Simulation summary

According to DFT (r2SCAN), a neutral vacancy on the Mn sublattice in manganese metagermanate [Cmcm, orthorhombic] (30-atom cell) (remark: not the ground state) has a calculated widest gap in the density of states around E$_{F}$ of 1.498 eV and a calculated ε(lowest unoccupied) − ε(highest occupied) of 0.000 eV.

Experiment gives CuGa0.5Al0.5Te2 (alloy, I-42d) a band gap of 1.65 eV (film, optical absorption). According to HISS, substitutional Li on the Cu site in ordered CuGa$_{0.5}$Al$_{0.5}$Te$_{2}$ [I$\bar{4}$2m, tetragonal] (1 in 8) has a calculated widest gap in the density of states around E$_{F}$ of 1.496 eV and a calculated ε(lowest unoccupied) − ε(highest occupied) of 1.496 eV.

According to r2SCANh, ZnMgSiO$_{4}$ [C2/m, monoclinic] has a calculated widest gap in the density of states around E$_{F}$ of 4.979 eV and a calculated ε(lowest unoccupied) − ε(highest occupied) of 4.979 eV.

According to hybrid DFT (HSE06), substitutional Ga on the Ge site in SnGe$_{2}$As$_{4}$ [P$\bar{4}$2m, tetragonal] (1 in 8) has a calculated widest gap in the density of states around E$_{F}$ of 0.474 eV and a calculated ε(lowest unoccupied) − ε(highest occupied) of 0.000 eV.